Computed values

r2SCAN meta-GGA predicts that La2Rh2In3 (#12) has an energy of formation of -0.74 eV per atom.
HSE06 hybrid DFT gives the (001) surface of Ni2AuGa (Pmma) (12.3 Å film) a calculated band gap of 0.00 eV.
DFT (PBEsol) gives AuRhO2 (P63/mmc) a volume of 12.4 Å³ per atom.
r²SCAN+rVV10+SOC predicts that Y2TaPd9 (#123) has a density of states within about 0.4 eV of the Fermi level of 0.174 states/eV per atom.
HSEsol gives the (101) surface of MnRh2Al3 (P4/mmm) (11.2 Å film) (remark: doubtful: it includes the strain energy of another functional's geometry) a surface energy of 2.42 J/m².
HSE06 hybrid DFT predicts that Hg8S6TeSe (#8) has an energy of formation of -0.24 eV per atom.
HSE06 hybrid DFT gives a neutral Te-on-As antisite in La2AsTe (R-3m) (28-atom cell, from the pure elements) (remark: doubtful: it includes the strain energy of another functional's geometry) a defect formation energy of 0.11 eV.
HSE03 predicts that Pd3Ni7 (C2/m) has a net moment of 0.71 μB per atom.
DD-RSH-CAM gives the W_{Lu} defect in zircon lutetium vanadate (site fraction 1/6) (remark: doubtful) a calculated widest gap near the Fermi level of 2.724 eV. Experiment gives undoped LuVO4 (I41/amd) a band gap of 3.79 eV (normal-incidence reflectance maximum).
DFT (PBEsol) predicts that the Co5CuAl6 (010) surface (#65) (6.1 Å slab) has a largest spin moment on one atom of 0.000 μB.
HSE06 hybrid DFT gives the W_{Sc} defect in ScRhAu2 (#123) (site fraction 1/8) a substitution energy of 5.58 eV.
HSE06 hybrid DFT gives MoIr3Al2 (#123) (remark: doubtful: it includes the strain energy of another functional's geometry) an energy of formation of -0.87 eV per atom.
DFT (PBEsol) predicts that the Ti3MoIr2 (100) surface (#65) (4.4 Å slab) has a work function of 4.45 eV.
r²SCAN+D3(BJ) gives the Cd_{Mg} defect (13-fold site) in Mg3Sc4Cu (#123) (site fraction 1/12) a substitution energy of -0.64 eV.
HSE06 hybrid DFT gives YInSe2 (#160) a calculated band gap of 1.13 eV.
DFT (PBEsol) gives Zr2TiCo2Si3 (#36) a volume of 14.5 Å³ per atom.
r²SCAN+D4 predicts that the neutral V_{In} defect in InAl3P3As (#5) (vs. pure elements, 48 atoms/cell) (remark: doubtful: it includes the strain energy of another functional's geometry) has a defect formation energy of 3.65 eV.
r2SCAN meta-GGA gives a neutral Pt vacancy in FePt3 (P63/mmc) (24-atom cell) a density of states within about 0.4 eV of the Fermi level of 0.729 states/eV per atom, a spin polarisation near the Fermi level of -15.22 % and a largest spin moment on one atom of 3.556 μB.
MS-B86bl gives Ca2ZrPt3Ge4 (#115) an energy of formation of -0.82 eV per atom.
r²SCAN+rVV10 predicts that the Cu_{Ni} defect in calcium nickel nitride (#131) (site fraction 1/8) (remark: doubtful: it includes the strain energy of another functional's geometry) has a substitution energy of 0.44 eV.
HSE12 gives Co3Ag2Cu3 (#8) (remark: doubtful: the cells may be in different spin or electronic states, so their differences needn't come from the stated change) a spin polarisation near the Fermi level of -23.95 % and a largest spin moment on one atom of 2.106 μB.
MACE-MPA-0 (machine-learned potential) gives Sc4TaP4N (#71) an energy of formation of -1.29 eV per atom.
HSE06 hybrid DFT gives CeNi9Si2 (#141) a density of states within about 0.4 eV of the Fermi level of 0.458 states/eV per atom.
HSE06 hybrid DFT gives Ca3Au4Zn7 (#2) a density of states within about 0.4 eV of the Fermi level of 0.340 states/eV per atom.
HISS predicts that a (110) slab of MnNi3Ga (≈8-Å-thick layer with the outermost Ni substituted by Au, indices in the ordered crystal's lattice basis) (remark: doubtful) has a work function of 4.47 eV.
r2SCAN meta-GGA gives the neutral Sn_{Zn} defect (site 2 of 2) in Ag6Zn6Sn (#12) (26 atoms per supercell) a density of states within about 0.4 eV of the Fermi level of 0.234 states/eV per atom.
SOGGA predicts that Zr3Au3Cu2 (#189) has a density of states within about 0.2 eV of the Fermi level of 1.016 states/eV per atom.
HSE06 hybrid DFT predicts that the neutral V_{Pt} defect in MgPtCu4 (#216) (vs. pure elements, 24 atoms/cell) (remark: doubtful: it includes the strain energy of another functional's geometry) has a defect formation energy of 2.43 eV.
DFT-LDA predicts that Sr2BaCa3N2Sb2 (#69) has an energy of mixing from SrCa2NSb and SrBa2NSb in the P4/mmm structure of 22.87 meV/atom.
mBEEF gives the neutral Zn_{Ag} defect (11-fold site) in MgAg5Zn (#123) (vs. pure elements, 28 atoms/cell) (remark: doubtful: it includes the strain energy of another functional's geometry) a defect formation energy of 0.14 eV.
DFT (PBEsol) predicts that the Cd3Zn2Te5 (100) surface (#119) (8.9 Å slab) has an ionization potential of 5.20 eV.
r²SCAN+D3(BJ) predicts that the P_{Se} defect (site 2 of 4) in InGa3Se4 (#25) (site fraction 1/16) has a substitution energy of 1.75 eV.